RPBE gives Cs2In2(Te4O10)(TeO3)2 (P-1) a theoretical E_g of 3.1 eV. r2SCAN0 gives vanadium chloride (VCl3) (R-3) a theoretical minimum direct band gap of 3.82 eV. In the lab, VCl3 (R-3) shows a band gap of 2.08 eV (film, 1 layer, 4.3 K, scanning tunnelling spectroscopy). G0W0 from r2SCAN predicts that orthorhombic PdSe2 (Pbca) (on the r2SCAN structure) has a theoretical E_g of 0.8 eV. As measured, it has a band gap of 0.5 eV (layered pentagonal, optical transmission and reflection). r2SCANh gives Cs2CuCl4 (Pnma) a K_0 of 14 GPa. In the lab, it shows a bulk modulus of 15 GPa. hybrid DFT (HSE06) gives Ca4GdO(BO3)3 (Cm) (on the r2SCAN+rVV10 structure) (remark: on the structure from r²SCAN+rVV10) an ε_inf of 2.93. vdW-DF2 predicts that lutetium cobalt carbide (LuCoC2) (Amm2) has a heat of formation of -0.3 eV atom⁻¹. r2SCAN+D4 gives rutile MnF2 (P42/mnm) a mean atomic volume of 13 Å³/atom. As measured, MnF2 (P42/mnm) has a volume of 13.11 Å³/atom (diffraction). OFR2 gives Tl3AsS4 (Pnma) a mean atomic volume of 27 Å³/atom. Experiment gives Tl3AsS4 (Pnma) a volume of 27.39 Å³/atom (diffraction). DFT (r2SCAN) gives B1 AgBr (on the r2SCAN+rVV10 structure) (remark: of the electrons alone, at long wavelengths) a real part of the refractive index of 2.31 and a refractive index anisotropy (Δn) of 0.000. In the lab, it shows a refractive index of 2.2 (mid-IR optics). B3LYP gives titanium bromide (TiBr4) (Pa-3) (remark: it relaxed far from the starting structure) a theoretical E_g of 4.5 eV. revPBE gives galaxite (MnAl2O4) (remark: in its own antiferromagnetic order) a net spin moment of 0.0 Bohr magnetons per atom. RPBE predicts that orthorhombic Ru2Si3 has a lattice constant a of 11.182 Å, a length of lattice vector b of 9.042 Å and a c lattice constant of 5.592 Å. In experiments on Ru2Si3 (Pbcn), a = 10.991, b = 8.905, c = 5.495 Å (diffraction, on the paper's own axes).